compound	space group	functional	B_RPA [GPa]	experiment
NbB6	R-3m	the RPA on the bulk modulus (on r2SCAN's orbitals)	257	-
MoTcP2	P-6m2	the RPA on the bulk modulus (on r2SCAN's orbitals)	227	-
hexagonal Pd3Au5	#187	the RPA on the bulk modulus (on r2SCAN's orbitals)	174	-
orthorhombic WNiB	#62	the RPA on the bulk modulus (on r2SCAN's orbitals)	327	-
hexagonal Os5Ir2B7	#187	the RPA on the bulk modulus (on r2SCAN's orbitals)	356	-
cubic BeAl2O4	#227	the RPA on the bulk modulus (on r2SCAN's orbitals)	235	BeAl2O4 (Pnma): bulk modulus = 242 GPa (high-pressure X-ray diffraction)
tetragonal Hf3W2Tc4Zn	#123	the RPA on the bulk modulus (on r2SCAN's orbitals)	209	-
orthorhombic ThGaSi	#74	the RPA on the bulk modulus (on r2SCAN's orbitals)	109	-